When an O atom (bonded to 2 In and 2 Zn; 2.94 Å from the defect) at interstitial H (charge -1; as a hydroxyl; nearest metals Zn at 2.4 Å, Zn at 2.4 Å, Zn at 2.5 Å, In at 2.7 Å and In at 3.0 Å) in amorphous In-Zn-O with In:Zn = 1:1 is calculated with LAK on r2SCAN geometries (remark: such values missed their lab check; a learned potential made the glass; it may ionize in a larger cell; metals trap two of the electrons, and in HSE06 such forms are almost never as stable as charge +1), the quadrupole coupling C_Q of ¹⁷O is 3.29 MHz.
We ran r2SCAN ΔSCF on r2SCAN+rVV10 geometries on an O atom (bonded to C and Si, and to Hf of the surface; one of 2 alike) of intact adsorbed Si(OEt)4 on amorphous HfO2 with 6.7 OH per nm² (coverage 0.84 per nm²) (remark: its lab check passed, but had no case like this; one small patch, and a learned potential made the glass; a bond of the surface opens) and found that its core-level O 1s binding energy (from the vacuum level of the adsorbate-free surface, calibrated to one measured line) is 537.27 eV, its core-level O 1s binding-energy shift (relative to the substrate's own line) is 2.92 eV, its initial-state part of the O 1s shift (relative to the substrate's own line) is 1.93 eV and its final-state (screening) part of the O 1s shift (relative to the substrate's own line) is 0.99 eV.
We ran PBEsol ΔSCF on r2SCAN+rVV10 geometries on an Al atom (bonded to 3 Cl, and to F of the surface) of intact adsorbed AlCl3 on amorphous Al2O3 with 7.2 F per nm² (coverage 0.90 per nm²) (remark: its lab check passed, but had no case like this; one small patch, and a learned potential made the glass; the surface is metastable, as it has a lower form; its calibration, in a metal, may not carry over; a bond of the surface opens) and found that its core-level Al 2p3/2 binding energy (from the vacuum level of the adsorbate-free surface, calibrated to one measured line) is 81.43 eV.
We ran detailed balance with unit sticking on rev-vdW-DF2 on SiF3N(CH3)2 adsorbed on Si-terminated HfSi(210) (axes b < c < a) (remark: this method missed its lab check on binding energies) and found that its log10 of the desorption rate constant in s⁻¹ (200 °C) is 9.1, its log10 of the desorption rate constant in s⁻¹ (300 °C) is 10.6 and its log10 of the desorption rate constant in s⁻¹ (400 °C) is 11.6.
We ran r2SCAN+rVV10 on one Y atom on free-standing graphene with a divacancy whose 4 rim atoms are replaced by N (where it lands) and found that its Bader charge of Y is 2.05 e, its Hirshfeld moment of Y is 0.00 μB, its net spin moment is 0 μB, its shortest Y-N distance is 2.19 Å and its shortest Y-C distance is 2.83 Å.
When an O atom (bonded to 2 Ga and 2 Zn; 2.91 Å from the defect) at interstitial H (charge -1; as a hydroxyl; nearest metals Ga at 2.4 Å, Zn at 2.4 Å, Ga at 2.7 Å, Ga at 2.9 Å and Ga at 2.9 Å) in amorphous Ga-Zn oxide (Ga:Zn = 2:1) is calculated with LAK on r2SCAN geometries (remark: such values missed their lab check; a learned potential made the glass; metals trap two of the electrons, and in HSE06 such forms are almost never as stable as charge +1; includes a lasting rearrangement of the glass), the quadrupole coupling C_Q of ¹⁷O is -3.44 MHz.
When Ge-site P-doped Si₃Ge (P-4m2, P/(P+Ge) = 2.08%, N_P = 2.5×10²⁰ cm⁻³) (ordered alloy, neutral dopants in a periodic supercell, undoped r2SCAN lattice parameters, without SOC) is calculated with r2SCAN (remark: not checked against measurements), the number of free electrons per dopant is 1.
When the fragmentation pathway [RuF₅]⁺ → RuF₄ + [F]⁺ (gas phase) is calculated with ωB97M-V//ωB97X-D3(BJ) (remark: not checked against measurements), the dissociation energy at 0 K is 7.57 eV.
We ran rev-vdW-DF2 on the SiN(a) → N(a) + Si(a) dissociation step on the Al/Ni-terminated NiAl(110) facet (remark: this method missed its lab check) and found that its activation barrier from the adsorbed reactant is 1.02 eV.
When aqueous [In(CH5N)(H2O)5]³⁺ (octahedral, singlet, ligand bound by 1 amine N; ligand, in any protonation state: methylamine) is calculated with B3LYP-D4/C-PCM with 12 explicit outer waters, the mean bond length from In to the ligand's amine N is 2.236 Å, the mean bond length from In to water is 2.213 Å, the number of hydrogen bonds donated to the outer waters is 10 and the number of hydrogen bonds accepted from the outer waters is 2.
We ran RPBE on PBEsol geometries on Pt on Cu's site at the 1/2⟨110⟩ 60° dislocation in Cu (copper) (space group Fm3̄m) (dislocation with b = 1/2⟨110⟩ lying along ⟨110⟩ in the (111) slip plane, defect–image distance 7.6 Å along the line) (remark: the same calculation in r2SCAN missed its lab check) and found that its binding energy to the dislocation (positive if they attract) is 0.09 eV.
We ran B2GP-PLYP-D3(BJ)//ωB97X-D3(BJ) on dissociative electron capture by gaseous OsOCl to give OsCl⁻ and atomic oxygen (remark: not checked against measurements) and found that its thermochemical threshold energy at 0 K is 4.51 eV.
When Sr₂Cu₆P₅ (space group I4/mmm) is calculated with r2SCAN, the lattice constant a is 4.091 Å and the lattice constant c is 24.545 Å. In the lab, it shows a = 4.116, c = 24.649 Å (293 K, powder X-ray diffraction).
When IrF4 (space group Fdd2) is calculated with RPBE//rev-vdW-DF2 (remark: not checked against measurements; open d shells are described poorly without a U), the formation energy is -1.27 eV/atom.
We ran HSE06 on r2SCAN+rVV10 geometries on layered hexagonal (held flat) GaN with In on 33.3% of the cation sites (clamped to the wurtzite phase's (0001) plane at +2% biaxial strain, one quasi-random Ga32In16N48 cell) (remark: this method missed its lab check) and found that its calculated band gap (counting any defect levels) is 2.17 eV.
When HCl adsorbed on Si-terminated tetragonal MoSi2(112) precovered with 4.8 Cl per nm² (1.24 nm² cell) is calculated with rev-vdW-DF2, the Cl-H bond length within the adsorbate is 1.31 Å.
When the reaction Al(C2H5)(Cp)* → Al(C2H5)* + (Cp)* on Al-terminated RuAl(100) is calculated with optB88-vdW//rev-vdW-DF2 (remark: this method puts whole depositions too far uphill), the reaction energy (each species adsorbed separately) is 0.34 eV.
We ran PBEsol ΔSCF on r2SCAN+rVV10 geometries on a Ga atom (in C4H10Ga; bonded to 2 C, and to 2 O of the surface) of reacted GaEt3 (split into C4H10Ga (on O) and C2H5 (on Ga)) on clean surface of InGaZnO₄ in the amorphous phase (adsorbed at an areal density of 0.86/nm²) (remark: not checked against measurements; one small patch, and a learned potential made the glass; other products may be lower) and found that its core-level Ga 2p3/2 binding-energy shift (relative to Ga bonded to 3 C in gaseous GaEt3) is -0.63 eV.
We ran rev-vdW-DF2 on the loss of one H atom from adsorbed CCHCHCHCHCC to the Ru(101̄5) surface, leaving CCHCHCCHCC* and H* and found that its C-H distance in the transition state (breaking bond) is 1.56 Å, its magnitude of the transition state's imaginary frequency (rigid slab) is 660 cm-1, its net Bader charge on the adsorbate in the transition state is -1.57 e and its zero-point correction to the forward barrier is -0.20 eV.
We ran HSE06 on K substituting for Ti in rutile O2Ti (space group P4_2/mnm, #136) and found that its distance from the K atom to its nearest neighbour, O (charge +1) is 2.31 Å, its displacement of the K atom from the lattice site (charge +1) is 1.20 Å, its distance from the K atom to its nearest neighbour, O (charge -1) is 2.31 Å, its displacement of the K atom from the lattice site (charge -1) is 0.63 Å, its distance from the K atom to its nearest neighbour, O (charge -3) is 2.26 Å and its displacement of the K atom from the lattice site (charge -3) is 0.14 Å.
We ran r2SCAN+rVV10//PBE0-D3(BJ) on the gas-phase reaction C2H4 → CH2CH + H and found that its reaction enthalpy at 298 K is 439.2 kJ/mol.
When SnO2 (P42/mnm) with Sb on 3.12% of the Sn sites (8.6×10²⁰ cm⁻³) (periodic array of neutral dopants, at the undoped r2SCAN lattice, no spin-orbit coupling) is calculated with r2SCAN (remark: not checked against measurements), the Fermi level above the conduction band edge is 1.102 eV.
We ran LAK ΔSCF on r2SCAN geometries on a hydroxyl's O at interstitial H (charge -1; with two electrons trapped on metals) in amorphous In-Ga-Zn oxide (In:Ga:Zn = 1:1:2) (remark: a learned potential made the glass; some sites may ionize in a larger cell; some sites aren't minima in HSE06; most sites include a lasting rearrangement of the glass; most sites are probably less stable than at charge +1) and found that its scatter (1σ) of the core-level O 1s binding-energy shift (over 21 sites) is 0.42 eV.
We ran harmonic transition-state theory on optB88-vdW//rev-vdW-DF2 on the loss of one H atom from adsorbed CH₃CH₂C to the Mo(110) surface, leaving CH₃CHC* and H* (remark: the same calculation in rev-vdW-DF2 missed its lab check on barriers) and found that its log10 of the forward rate constant in s⁻¹ (200 °C) is 8.9, its log10 of the forward rate constant in s⁻¹ (300 °C) is 9.5, its log10 of the forward rate constant in s⁻¹ (400 °C) is 10.0 and its log10 of the backward rate constant in s⁻¹ (300 °C, per site at unit coverages) is 7.8.